Calculated properties

MACE-MPA-0 (machine-learned potential) gives L10 TiAl (at 20 GPa) a lowest optical phonon at the zone centre (negative if imaginary) of 288.4 cm⁻¹.
PW91 gives rhombohedral AlVC2 (R-3m, rhombohedral) a formation energy of -0.1 eV/atom.
In experiments on unstrained AlN (P63mc), the band gap is 6.0 eV (direct). WC gives wurtzite AlN (P63mc) (+2.4% biaxial strain in the (0001) plane, other dimensions held) a calculated band gap of 3.6 eV.
GGA-PBE gives Sn3SiO8 (Immm) a formation energy of -1.7 eV/atom.
GGA-PBEsol predicts that cubic ordered Nb0.5Ta0.5Ru (Fm-3m, cubic) has a density of 12.78 g/cm³, a mean distance to the nearest neighbour of 2.718 Å, a lattice constant a of 6.277 Å and a mean distance from the Ta site to its 8 nearest neighbours of 2.718 Å.
GGA-PBE predicts that trigonal CaZnSe2 (P3m1, trigonal) (remark: without LO-TO splitting) has a highest zone-center phonon frequency of 225 cm-1.
SevenNet-l3i5 (machine-learned potential) predicts that rhombohedral WVN (R3m, rhombohedral) has a formation energy of -0.4 eV/atom.
Measurements on Li3Sb (Fm-3m) find a smallest direct gap of 3.1 eV (film, optical). HSE06@PBE gives cubic Li3Sb (-0.8% biaxial strain parallel to (001)) a calculated smallest direct gap of 3.089 eV.